Calculated properties

orthorhombic potassium copper manganese sulfide KCuMn₂S₃ [Fmmm]
functional: DFT-PBE
atomic volume: 22.1 Å^3/atom

monoclinic Os1 P1 S1 [P2₁/c]
functional: r2SCAN+rVV10
atomic volume: 15.1 Å^3/atom

Ag2IBr [P4/mmm]
functional: r2SCAN+rVV10
atomic volume: 25.8 Å^3/atom

trigonal manganese thorium oxide Mn₂ThO₆ [P-31m]
functional: r2SCAN+U
atomic volume: 11.8 Å^3/atom

tetragonal strontium tungsten oxide SrWO₄ [I4₁/amd]
functional: DFT-PBE
atomic volume: 17.4 Å^3/atom

Ti7Ni16Si6 [Fm-3m]
functional: r2SCAN+rVV10
atomic volume: 11.9 Å^3/atom

Rb2NiF6 [Fm-3m]
functional: r2SCAN+rVV10
atomic volume: 15.8 Å^3/atom
experiment: volume = 16.83 Å³/atom (diffraction)

tetragonal scandium cobalt silicide ScCo₄Si₂ [P4₂/mnm], treated as non-magnetic
functional: DFT (r2SCAN)
atomic volume: 12.2 Å^3/atom

orthorhombic cesium tungsten sulfide Cs₂WS₄ [Ama2]
functional: r2SCAN+rVV10
atomic volume: 36.0 Å^3/atom
experiment: Cs2WS4 (Pnma): volume = 33.20 Å³/atom (170 K, diffraction)

monoclinic lutetium thorium telluride LuTh₂Te₇ [P2₁/m], treated as non-magnetic
functional: r2SCAN+rVV10
atomic volume: 32.5 Å^3/atom

monoclinic Mg(OH)₂·H₂O [C2]
functional: r2SCAN+D3
atomic volume: 7.5 Å^3/atom

orthorhombic tantalum iron silicide TaFeSi [Pnma]
functional: DFT (r2SCAN)
atomic volume: 13.6 Å^3/atom

orthorhombic magnesium titanium hydride MgTi₁₀H₈ [Immm]
functional: DFT-PBE
atomic volume: 10.7 Å^3/atom

orthorhombic silver copper selenide AgCuSe [Cmcm]
functional: DFT (r2SCAN)
atomic volume: 20.9 Å^3/atom
experiment: AgCuSe (Pmmn): volume = 17.57 Å³/atom (diffraction)

orthorhombic F1 I1 Pd1 [Pca2₁]
functional: r2SCAN+rVV10
atomic volume: 20.7 Å^3/atom

tetragonal PbTiO3 [P4mm]
functional: hybrid DFT (HSE06)
atomic volume: 13.6 Å^3/atom
experiment: volume = 12.67 Å³/atom (158 K, diffraction)

monoclinic indium hafnium tantalum oxide In₃Hf₄Ta₃O₂₀ [P2₁]
functional: r2SCANh
atomic volume: 11.4 Å^3/atom

cubic sodium thallium chloride NaTlCl₂ [Fd-3m]
functional: r2SCAN+rVV10
atomic volume: 26.7 Å^3/atom

rhombohedral Li₇Sn intermetallic [R-3m]
functional: DFT-PBE
atomic volume: 18.7 Å^3/atom

tetragonal yttrium tantalum bromide YTaBr₈ [I-4]
functional: r2SCAN+rVV10
atomic volume: 27.3 Å^3/atom

monoclinic Al1 F1 O1 [P2₁/c]
functional: HSE06+D3
atomic volume: 10.4 Å^3/atom

monoclinic I1 K5 O6 [Cm]
functional: DFT (r2SCAN)
atomic volume: 17.1 Å^3/atom

monoclinic F1 O5 V3 [Pc]
functional: r2SCAN+U+rVV10
atomic volume: 10.1 Å^3/atom

cubic magnesium hafnium fluoride MgHfF₆ [Fm-3m]
functional: r2SCAN0
atomic volume: 15.5 Å^3/atom